Computed values

Bi2CrV2WO14 in P-1, (001) surface
functional: band alignment in G0W0 (on r2SCAN's bands)
G0W0 ionization potential: 10.09 eV
electron affinity χ of the lowest-energy surface from G_0W_0: 7.52 eV

ScFeOs2Al2 in P-3m1, (10-12) surface
functional: r²SCAN
surface energy σ: 2.1 J m⁻²

Lu5Ge3 in I4/mcm
functional: r²SCAN
remark: the magnetic order is undecided
magnetic moment: 0.2 μB per atom

Ga4Cu3Se8 in P-4
functional: r2SCAN+rVV10
bulk modulus K: 59 GPa

Ti4Si2Te in Cmce
functional: r²SCAN
bulk modulus K: 125 GPa

Sc2Rb2Te3S in R3m, elements: metals
functional: r2SCAN+rVV10
minimum site-exchange energy of two unlike atoms: 2.75 eV

KLaTeO5 in Pnma
functional: r²SCAN
density: 4.56 g cm⁻³
E_coh per atom: 4.73 eV atom⁻¹

InCuSeS in I2_12_12_1
functional: HSE06
computed band gap: 1.0 eV
experiment: InCuSeS (I-42d): band gap 1.25 eV (powder, diffuse reflectance)